VMnGa intermetallic (space group I4mm) by MACE-MPA-0 (machine-learned potential) (remark: without LO-TO splitting) -> top zone-centre optical mode 273 cm^-1
BrIPb (space group R-3m), at 3 GPa by r2SCAN+D3(BJ) (remark: without LO-TO splitting) -> top zone-centre optical mode 154 cm^-1
wolframite nickel tungstate, +3% biaxial strain in the (100) plane, other dimensions held by SevenNet-l3i5 (machine-learned potential) (remark: not the ground state; without LO-TO splitting) -> top zone-centre optical mode 820 cm^-1 [lab value: unstrained NiWO4 (monoclinic wolframite, P2/c): highest zone-centre phonon 892 cm⁻¹ (single crystal, 300 K, polarized Raman scattering)]
KNa2Au3BiSb (space group R3m) by DFT-HSE06 (remark: without LO-TO splitting) -> top zone-centre optical mode 185 cm^-1